First-principles data

We ran rev-vdW-DF2 on H-phase Ti2CS and found that its isotropic shear modulus is 139 GPa, its isotropic Young's modulus is 334 GPa, its isotropic Poisson's ratio is 0.203, its elastic constant C11 is 343 GPa, its elastic constant C12 is 101 GPa and its elastic constant C13 is 109 GPa. As measured, it has a shear modulus of 125 GPa (211 MAX phase), a Young's modulus of 316 GPa (polycrystal) and a Poisson's ratio of 0.16 (211 MAX phase). When L21 SnCuRh2 is calculated with revPBE, the volume is 15 Å³ per atom. Experiment gives SnCuRh2 (Fm-3m) a volume of 14.51 Å³/atom (diffraction). When cubic SnBaO3 is calculated with r2SCAN, the formation energy is -2.4 eV per atom. When InKSe2 in C2/c is calculated with PBE, the volume is 33 Å³ per atom. Measurements on InKSe2 (C2/c) find a volume of 31.17 Å³/atom (diffraction). We ran BEEF-vdW on RhHf in Pm-3m and found that its spin moment of Rh is 0.00 μB. When Cr2K3P3S12 in P21/c is calculated with BEEF-vdW (remark: it relaxed far from the starting structure), the volume is 28 Å³ per atom. Experimentally, it has a volume of 25.68 Å³/atom (diffraction). When cubic CsPbCl3 in Pm-3m is calculated with rev-vdW-DF2, the formation energy is -1.7 eV per atom. When monoclinic KClO3 is calculated with r2SCAN+D3, the calculated least direct gap is 5.92 eV. Experiment gives it a band gap of 8.0 eV (reflection and photoemission yield spectra).